First-principles data

hexagonal close-packed ruthenium metal / vdW-DF2 / polycrystalline shear modulus G: 154 GPa / isotropic Young's modulus: 383 GPa / aggregate Poisson's ratio: 0.242 / C11: 448 GPa / C12: 143 GPa / C13: 136 GPa; vs lab value: shear modulus 172 GPa, Young's modulus 475.8 GPa (single crystal, Hill average of measured single-crystal constants), Poisson's ratio 0.25 (hcp), C11 563 GPa (hcp, 300 K), C12 188 GPa (hcp, 300 K), C13 168.2 GPa (hcp, single crystal, 298 K, adiabatic)
cubic rubidium calcium fluoride / revPBE / polycrystalline shear modulus G: 23.9 GPa / isotropic Young's modulus: 60.0 GPa / aggregate Poisson's ratio: 0.254 / C11: 83.2 GPa / C12: 19.4 GPa / C13: 19.4 GPa; vs lab value: shear modulus 27.28 GPa (cubic perovskite, 298 K, Hill average of measured single-crystal elastic constants, ultrasonic pulse), Poisson's ratio 0.27 (cubic perovskite, 298 K, Hill average of measured single-crystal elastic constants, ultrasonic pulse)
AgAuTe4 [P2/c] / revPBE+D3 / polycrystalline shear modulus G: 25.5 GPa / isotropic Young's modulus: 60.6 GPa / aggregate Poisson's ratio: 0.190 / C11: 64.1 GPa / C12: 26.5 GPa / C13: 18.7 GPa
fcc aluminum / revPBE / polycrystalline shear modulus G: 29.3 GPa / isotropic Young's modulus: 78.1 GPa / aggregate Poisson's ratio: 0.330 / C11: 110 GPa / C12: 59.8 GPa / C13: 59.8 GPa; vs lab value: shear modulus 26.2 GPa (high purity, annealed), Young's modulus 69 GPa (bulk), Poisson's ratio 0.33 (fcc), C11 108.2 GPa (single crystal, 293 K, isothermal), C12 62 GPa (fcc, single crystal, 298 K)
half-Heusler titanium cobalt antimonide [F-43m, #216] / r²SCAN+rVV10 / polycrystalline shear modulus G: 86.8 GPa / isotropic Young's modulus: 220 GPa / aggregate Poisson's ratio: 0.269 / C11: 297 GPa / C12: 89.5 GPa / C13: 89.5 GPa; vs lab value: Young's modulus 196 GPa (sound velocities)
NbFeSb [F-43m] / vdW-DF-cx / polycrystalline shear modulus G: 85.4 GPa / isotropic Young's modulus: 221 GPa / aggregate Poisson's ratio: 0.296 / C11: 336 GPa / C12: 103 GPa / C13: 103 GPa
hcp gadolinium metal [P63/mmc, #194] / DFT-LDA / polycrystalline shear modulus G: 24.8 GPa / isotropic Young's modulus: 62.0 GPa / aggregate Poisson's ratio: 0.251 / C11: 79.4 GPa / C12: 28.8 GPa / C13: 18.9 GPa; vs lab value: shear modulus 21.8 GPa (CRC handbook value), Young's modulus 56.2 GPa (low reliability), Poisson's ratio 0.259 (α (hcp)), C11 67.83 GPa (single crystal, 300 K), C12 25 GPa (α, hcp, single crystal, 298 K, adiabatic), C13 20.72 GPa (quoted from Palmer)
LiAlSi2O6 [C2/c, #15] / DFT-LDA / polycrystalline shear modulus G: 81.8 GPa / isotropic Young's modulus: 207 GPa / aggregate Poisson's ratio: 0.268 / C11: 225 GPa / C12: 105 GPa / C13: 114 GPa; vs lab value: shear modulus 72 GPa (spodumene, single crystal, 298 K, isotropic average), Poisson's ratio 0.26 (spodumene, isotropic Voigt-Reuss-Hill average from single-crystal elastic constants); LiAlSi2O6 (keatite type, P41212): Young's modulus 118 GPa (ceramic)
rhombohedral antimony(III) telluride / HSE06+D3 / polycrystalline shear modulus G: 29.8 GPa / isotropic Young's modulus: 72.5 GPa / aggregate Poisson's ratio: 0.217 / C11: 92.2 GPa / C12: 18.8 GPa / C13: 27.8 GPa; vs lab value: shear modulus 18 GPa (polycrystal, 300 K, resonant ultrasound), Young's modulus 45 GPa (polycrystal, 300 K, resonant ultrasound)
diopside (calcium magnesium metasilicate) / AM05 / polycrystalline shear modulus G: 64.2 GPa / isotropic Young's modulus: 158 GPa / aggregate Poisson's ratio: 0.234 / C11: 188 GPa / C12: 64.3 GPa / C13: 51.3 GPa; vs lab value: shear modulus 67 GPa (clinopyroxene, 298 K), Young's modulus 160.3 GPa (diopside, isotropic mean value for mineral), Poisson's ratio 0.26 (diopside, polycrystal, quasi-isotropic average)
rock-salt lithium bromide [Fm-3m, #225] / optB88-vdW / polycrystalline shear modulus G: 18.5 GPa / isotropic Young's modulus: 45.6 GPa / aggregate Poisson's ratio: 0.231 / C11: 49.2 GPa / C12: 17.8 GPa / C13: 17.8 GPa; vs lab value: shear modulus 15.06 GPa (rock salt, 295 K, Hill average of single-crystal elastic constants, ultrasonic pulse), Young's modulus 37.67 GPa (NaCl structure, polycrystal, 298 K, Voigt-Reuss-Hill average of single-crystal constants, from single-crystal elastic constants), Poisson's ratio 0.259 (rock salt, 300 K, Hill average of single-crystal elastic constants, ultrasonic pulse), C11 39.4 GPa (300 K), C12 18.7 GPa (rocksalt)
Mn3Sn [P63/mmc] / DFT (PBE) / polycrystalline shear modulus G: 54.2 GPa / isotropic Young's modulus: 140 GPa / aggregate Poisson's ratio: 0.288 / C11: 210 GPa / C12: 77.1 GPa / C13: 49.1 GPa; vs lab value: C13 18.1 GPa (hexagonal kagome, antiferromagnetic, single crystal, 300 K, resonant ultrasound spectroscopy)
chalcopyrite zinc silicon phosphide / revTPSS / polycrystalline shear modulus G: 53.2 GPa / isotropic Young's modulus: 133 GPa / aggregate Poisson's ratio: 0.251 / C11: 138 GPa / C12: 61.5 GPa / C13: 66.4 GPa
rock-salt hafnium monocarbide / revPBE / polycrystalline shear modulus G: 178 GPa / isotropic Young's modulus: 423 GPa / aggregate Poisson's ratio: 0.190 / C11: 481 GPa / C12: 100 GPa / C13: 100 GPa; vs lab value: shear modulus 186 GPa (average shear modulus), Young's modulus 424 GPa (rock salt), Poisson's ratio 0.166 (ceramic), C11 500 GPa, C12 114 GPa (B1 NaCl, 298 K)
orthorhombic BeSiN2 [Pna21] / BEEF-vdW / polycrystalline shear modulus G: 178 GPa / isotropic Young's modulus: 419 GPa / aggregate Poisson's ratio: 0.181 / C11: 491 GPa / C12: 116 GPa / C13: 69.7 GPa
smithsonite (zinc carbonate) / B3LYP / polycrystalline shear modulus G: 50.4 GPa / isotropic Young's modulus: 133 GPa / aggregate Poisson's ratio: 0.316 / C11: 236 GPa / C12: 111 GPa / C13: 70.4 GPa
hcp rhenium [P63/mmc, #194] / r²SCAN+rVV10 / polycrystalline shear modulus G: 185 GPa / isotropic Young's modulus: 481 GPa / aggregate Poisson's ratio: 0.300 / C11: 669 GPa / C12: 305 GPa / C13: 233 GPa; vs lab value: shear modulus 176 GPa (polycrystal, 293 K), Young's modulus 466 GPa (hcp), Poisson's ratio 0.293, C11 618.2 GPa (hexagonal, single crystal, 298 K), C12 275.3 GPa (hexagonal, single crystal, 298 K), C13 207.8 GPa (hexagonal, single crystal, 298 K)
erbium orthovanadate (ErVO4) [I41/amd, #141] / BEEF-vdW / polycrystalline shear modulus G: 52.0 GPa / isotropic Young's modulus: 137 GPa / aggregate Poisson's ratio: 0.322 / C11: 231 GPa / C12: 44.6 GPa / C13: 83.1 GPa; vs lab value: C11 256.6 GPa (Brillouin scattering), C12 53 GPa (Brillouin scattering), C13 79 GPa (Brillouin scattering)
chalcopyrite ZnGeP2 [I-42d] / BEEF-vdW / polycrystalline shear modulus G: 48.3 GPa / isotropic Young's modulus: 118 GPa / aggregate Poisson's ratio: 0.224 / C11: 116 GPa / C12: 47.5 GPa / C13: 49.9 GPa
A15 trichromium silicide / revTPSS / polycrystalline shear modulus G: 172 GPa / isotropic Young's modulus: 425 GPa / aggregate Poisson's ratio: 0.238 / C11: 536 GPa / C12: 137 GPa / C13: 137 GPa; vs lab value: shear modulus 137 GPa, Young's modulus 350 GPa, Poisson's ratio 0.286, C11 416 GPa, C12 98.7 GPa
bcc vanadium / r²SCAN+rVV10 / polycrystalline shear modulus G: 30.8 GPa / isotropic Young's modulus: 87.8 GPa / aggregate Poisson's ratio: 0.426 / C11: 286 GPa / C12: 154 GPa / C13: 154 GPa; vs lab value: shear modulus 48 GPa (bcc), Young's modulus 136 GPa, Poisson's ratio 0.35 (bcc), C11 229 GPa (single crystal, 300 K), C12 119 GPa (bcc)
cubic perovskite potassium nickel trifluoride / rVV10 / polycrystalline shear modulus G: 41.2 GPa / isotropic Young's modulus: 106 GPa / aggregate Poisson's ratio: 0.289 / C11: 159 GPa / C12: 46.4 GPa / C13: 46.4 GPa; vs lab value: shear modulus 45.6 GPa (perovskite, 298 K, Hill average of measured single-crystal constants, ultrasonic pulse), Poisson's ratio 0.273 (perovskite, 298 K, Hill average of measured single-crystal constants, ultrasonic pulse)
rock-salt titanium monocarbide / AM05 / polycrystalline shear modulus G: 190 GPa / isotropic Young's modulus: 462 GPa / aggregate Poisson's ratio: 0.214 / C11: 562 GPa / C12: 122 GPa / C13: 122 GPa; vs lab value: shear modulus 178 GPa (ceramic, 96% dense, pulse-echo ultrasonic), Young's modulus 448 GPa (bulk value), Poisson's ratio 0.19 (bulk value), C11 513 GPa (halite, single crystal), C12 113 GPa (NaCl structure)
spinel CdCr2Se4 [Fd-3m] / PBE+U / polycrystalline shear modulus G: 24.1 GPa / isotropic Young's modulus: 63.8 GPa / aggregate Poisson's ratio: 0.325 / C11: 82.6 GPa / C12: 49.9 GPa / C13: 49.9 GPa